Simulation summary

Task: estimate the PET-OMat-S (machine-learned potential) result for WMoGeSi3 (Amm2).
Answer: volume 14 Å³ per atom

Experimentally, AuCu (P4/mmm) has a volume of 14.39 Å³/atom (diffraction).
Task: estimate the SCAN result for L10 AuCu (P4/mmm).
Answer: volume 14 Å³ per atom

Task: estimate the PW91 result for Ag5InSnSb (Pmm2) ((001) biaxial strain, ε = -3%).
Answer: volume 21 Å³ per atom

Q: What does PBEsol give for ScGaN2 (P4/mmm) (-1.6% uniaxial strain along [100])?
A: The volume is 10 Å³ per atom.

Q: What does rigid-ion Morse (force field) give for ScAl3O6 (Cm)?
A: The volume is 10 Å³ per atom.

Q: What does WC give for Ba2TiPbO6 (Fm-3m)?
A: The volume is 14 Å³ per atom.

Task: estimate the PBE+U result for CsVW2O9 (Cccm).
Answer: volume 14 Å³ per atom

In the lab, SiO2 (P3121) at ambient pressure shows a volume of 12.62 Å³/atom (diffraction).
Task: estimate the BKS (force field) result for alpha-quartz SiO2 (at 1.5 GPa).
Answer: volume 12 Å³ per atom